Simulation summary

With PET-OMAD-S (machine-learned potential), we obtain for defect chalcopyrite Ga2CdTe4 a volume of 31.3 Å³/atom. Experimentally, it has a volume of 31.32 Å³/atom (diffraction).
With RPBE+D3, we obtain for CuPt-ordered In0.5Ga0.5P (pressurized to 4.5 GPa) a volume of 22.2 Å³/atom.
With PBE+D3(BJ), we obtain for cubic ordered InAs0.75P0.25 (space group P-43m) ((001) in-plane biaxial strain of +2.4%) a volume of 28.6 Å³/atom.
With DFT (PBE), we obtain for tetragonal Cu3Ni (space group I4/mmm) a volume of 11.6 Å³/atom.
With DFT (PBE), we obtain for ZrNbCN (space group R3m) (+2% biaxial strain in the (0001) plane) a volume of 12.1 Å³/atom.
Calculations on monoclinic KCO2 (space group C2/m) with DFT (PBEsol) yield a volume of 15.1 Å³/atom. Measurements on KCO2 (Pbam) find a volume of 14.35 Å³/atom (diffraction).
Calculations on orthorhombic Zn4W3Nb3 (space group Amm2) ((010) in-plane biaxial strain of -1.2%) with DFT (PBE) yield a volume of 15.5 Å³/atom.
With rSCAN, we obtain for In4SbAs3 (space group P-43m) a volume of 30.2 Å³/atom.
With PET-MAD-S 1.6 (machine-learned potential), we obtain for orthorhombic Ga4PAs2Sb (space group Amm2) (under uniaxial strain of +2% in the [010] direction) a volume of 23.9 Å³/atom.
Calculations on orthorhombic VW3S8 (space group Pmm2) (under uniaxial strain of +1.6% in the [100] direction) with PBE+D3(BJ) yield a volume of 17.3 Å³/atom.
Calculations on monoclinic Ge3C (space group Cm) with PET-OMat-S (machine-learned potential) yield a volume of 17.5 Å³/atom.
Calculations on monoclinic NiCo3RuSi10 (space group Cm) (pressurized to 12 GPa) with DFT (r2SCAN) yield a volume of 12.3 Å³/atom.
Calculations on WTaAg2 (space group Imm2) (at 3 GPa) with EAM (force field) yield a volume of 17.1 Å³/atom.
Calculations on triclinic Al2Ga3InP2As4 (space group P1) (under uniaxial strain of -1% in the [100] direction) with DFT (PBEsol) yield a volume of 22.6 Å³/atom.
Calculations on orthorhombic PbGe7 (space group Pmm2) with DFT (PBEsol) yield a volume of 24.8 Å³/atom.
With DFT (PBE), we obtain for CoAl4 (space group R-3m) a volume of 14.8 Å³/atom.
Calculations on orthorhombic FeSeO4 (space group Cmcm) with MACE-MPA-0 (machine-learned potential) (remark: not the ground state; doubtful: it relaxed to a cell whose proportions differ from the given one's by over 8%) yield a volume of 12.8 Å³/atom.
Calculations on Hf3ZrN4 (space group Cmmm) (+1% biaxial strain in the (001) plane) with SevenNet-0 (machine-learned potential) yield a volume of 12.0 Å³/atom.
Calculations on orthorhombic NiMnCl4 (space group Cmmm) with PET-OMat-S (machine-learned potential) yield a volume of 21.1 Å³/atom.
With DFT (LDA), we obtain for trigonal CdSiAs2 (space group P3m1) a volume of 23.7 Å³/atom.
With DFT (PBE), we obtain for orthorhombic ordered Ta0.5Nb0.5O2 (space group Cmmm) (pressurized to 4 GPa) a volume of 11.8 Å³/atom.
Calculations on cubic ZnPdZr6 (space group Pm-3) with SevenNet-0 (machine-learned potential) yield a volume of 20.8 Å³/atom.
With DFT (r2SCAN), we obtain for 4H-Ge (space group P6_3/mmc) a volume of 22.8 Å³/atom. As measured, Ge (Fd-3m) has a volume of 22.64 Å³/atom (298 K, diffraction).
Calculations on Pt2Mo-type Ni2Mo with DFT (PBE) yield a volume of 12.3 Å³/atom.
With SevenNet-0 (machine-learned potential), we obtain for tetragonal ordered Cd0.2Zn0.8O (space group I-4m2) a volume of 13.2 Å³/atom.
With GFN1-xTB (tight binding), we obtain for rhombohedral ordered Ge0.5Si1.5C3 (space group R3m) a volume of 10.7 Å³/atom.
Calculations on orthorhombic BaTeSe (space group Fmmm) ((010) in-plane biaxial strain of -0.5%) with vdW-DF yield a volume of 38.4 Å³/atom.
With PET-OMAD-S (machine-learned potential), we obtain for monoclinic ZrSn2GeS4Se4 (space group C2) a volume of 28.2 Å³/atom.
With PET-OMat-S (machine-learned potential), we obtain for rhombohedral ordered Ge0.125Si0.875 (space group R3) ((0001) in-plane biaxial strain of -1.5%) a volume of 18.4 Å³/atom.
Calculations on monoclinic Cd4SSeTe2 (space group Pm) (pressurized to 2 GPa) with MACE-MPA-0 (machine-learned potential) yield a volume of 30.7 Å³/atom.
With PET-MAD-S 1.6 (machine-learned potential), we obtain for wurtzite ZnTe (space group P63mc) a volume of 28.5 Å³/atom. In the lab, it shows a volume of 27.59 Å³/atom (diffraction).
Calculations on cubic TiNb (space group Pm-3m) with SCAN yield a volume of 17.2 Å³/atom.